DFT results

Measurements on Li2WO4 (R-3) find a formation enthalpy of -1603.7 kJ/mol, or -2.3745 eV/atom (hexagonal, 298 K). With vdW-DF2, we obtain for phenacite-type dilithium tungstate an E_form of -2.65 eV/atom.
Measurements on CdSnAs2 (I-42d) find a formation enthalpy of -60.7 kJ/mol. With HSE06, corrected for spin-orbit coupling, we obtain for chalcopyrite cadmium tin diarsenide an E_form of -0.19 eV/atom.
Measurements on K2B6O10 (phase not stated) find a formation enthalpy of -1107.4 kcal/mol (polycrystal, 298 K, solution calorimetry). With r2SCAN0, we obtain for monoclinic KB3O5 (potassium triborate) (space group P21/c) an E_form of -2.63 eV/atom.
As measured, Mn2Ta (P63/mmc) has a formation enthalpy of -43.51 kJ/mol, or -0.1503 eV/atom (C14 Laves, MgZn2-type, high-temperature direct synthesis calorimetry). With BEEF-vdW, we obtain for Mn2Ta Laves phase an E_form of -0.23 eV/atom.
As measured, NH6AsO4 (I-42d) has a formation enthalpy of -1059.8 kJ/mol, or -0.91534 eV/atom (single crystal, 298.15 K). With PBE+D3, we obtain for NH6AsO4 (space group I-42d) an E_form of -0.92 eV/atom.
Calculations on cadmoindite (cadmium thioindate) with HSE06+D3 yield an E_form of -0.78 eV/atom.
In the lab, MnMoO4 (C2/m) shows a formation enthalpy of -284.8 kcal/mol, or -2.058 eV/atom (298 K, solution calorimetry). Calculations on α-manganese(II) molybdate (space group C2/m) with revPBE+D3 (remark: D3 may have made this false) yield an E_form of -1.82 eV/atom.
In the lab, InAs (F-43m) shows a formation enthalpy of -57.8 kJ/mol. With r²SCAN, we obtain for ZB indium monoarsenide an E_form of -0.39 eV/atom.
With r2SCAN+D3, we obtain for LuNiC2 (space group Amm2) an E_form of -0.43 eV/atom.
Calculations on Ca2AlNbO6 (space group P21/c) with PBE+D3 yield an E_form of -3.09 eV/atom.
Calculations on C11b CuHf2 with PBE+D3 yield an E_form of -0.14 eV/atom.
With revPBE, we obtain for orthorhombic NiYSi3 (space group Cmmm) an E_form of -0.67 eV/atom.